PBEsol run on rhombohedral ScTi2CrO6 (scandium titanium chromium oxide) (space group #146) (remark: doubtful) finished: density of states N(E) averaged over approximately E_F ± 0.2 eV = 0.394 states/eV per atom, spin polarisation near the Fermi level = -31.96 %, maximum spin magnetic moment on a single atom = 2.272 μB
EAM (force field) run on trigonal CoPtNi intermetallic (space group #156), +3% biaxial strain in the (11-20) plane finished: ΔE vs. the undeformed cell = 18.25 meV per atom, avg. in-plane stress (+ = tension) = 7.890 GPa
MS1 run on anatase TiO2 (space group I41/amd) finished: ΔH_f = -3.24 eV/atom [measured: formation enthalpy -941.4 kJ/mol (anatase, 298 K)]
r2SCAN run on monoclinic PbSn4HgSe6 (lead tin mercury selenide) (space group #10) finished: atomic volume = 27.0 Å^3/atom
MACE-MPA-0 (machine-learned potential) run on cubic ordered Mg0.25Hg0.75Te (space group #215) finished: atomic volume = 36.5 Å^3/atom
HSE06+D3 run on monoclinic C14H24Si2 (space group #12), at 0.5 GPa (remark: doubtful) finished: conduction-band effective mass = 2.39 m_e
r2SCAN run on tetragonal SiO2 (space group #141), -1% uniaxial strain along [100] finished: atomic volume = 19.9 Å^3/atom [measured: unstrained SiO2 (P3121): volume 12.58 Å³/atom (diffraction)]
OFR2 run on orthorhombic In2AgSb (indium silver antimonide) (space group #38) finished: theoretical band gap = 0.00 eV
HSE06 run on orthorhombic TaMoPt8 intermetallic (space group #65) (remark: doubtful: the average over energy may be far from the value at the Fermi level itself, and can even change the other way) finished: density of states N(E) averaged over approximately E_F ± 0.2 eV = 0.654 states/eV per atom
HSE06 run on orthorhombic Ga2B4AsSb5 (space group #25) finished: theoretical band gap = 0.45 eV
r2SCAN run on triclinic HfSn3O8 (hafnium tin oxide) (space group #1), on the lattice of HfZr3O8 finished: average nearest-neighbor distance = 2.009 Å, average Sn-site bond length (7 nearest neighbors) = 2.187 Å
PET-OMat-S (machine-learned potential) run on SnC12Si (space group R3m) (remark: without LO-TO splitting) finished: maximum zone-center phonon frequency (no LO-TO splitting) = 1256 cm-1